Crystal; Space group; Case; observed; Functional; Average volume per atom [Å³/atom]
HfNbSi4Ti2; Pmmm; +2.4% biaxial strain parallel to (001); -; PBE; 16
AlB2-type CaSi2; P6/mmm; -; CaSi2 (P-3m1): volume 22.25 Å³/atom (diffraction); SevenNet-0 (machine-learned potential); 20
CsCu2Cl3; Cmcm; +4.5% biaxial strain in the (001) plane; unstrained CsCu2Cl3 (Cmcm): volume 26.35 Å³/atom (diffraction); r²SCAN; 28
Sc3InN4; Pm-3m; -; -; r²SCAN; 12
BGa2InN4; P3m1; at a pressure of 8 GPa; -; r²SCAN; 11
CuAu-ordered AlGaAs2; P-4m2; -; -; PBE; 24
wurtzite InP; P6_3mc; -; InP (F-43m): volume 25.27 Å³/atom (diffraction); PBEsol; 25
PtSn4; Ccce; -; volume 23.39 Å³/atom (diffraction); PBE; 25